First-principles data

Cr2O3 (R-3c), +2% biaxial strain in the (10-10) plane by DFT-r2SCAN -> highest spin magnetic moment among all atomic sites 2.808 Bohr magnetons, strain-induced change in total energy 8.966 meV atom⁻¹, average in-plane normal stress (+ tensile, − compressive) 7.629 GPa [experiment: unstrained Cr2O3 (R-3c): ordered moment 2.76 μB (for Cr, extrapolated to 0 K)]
rock salt ScN by MS2 -> atomic volume 11.4 Å³/atom [experiment: volume 10.94 Å³/atom (diffraction)]
Mg2CdZnO4 (P3m1), +2.4% biaxial strain in the (11-20) plane by DFT-PBE -> calculated direct gap Eg,dir 0.705 eV
1T-TiSe2, at 3 GPa by optB88-vdW -> DOS within ~0.2 eV of EF 0.324 states/eV per atom, mean Fermi velocity ⟨vF⟩ 3.707 10⁵ m/s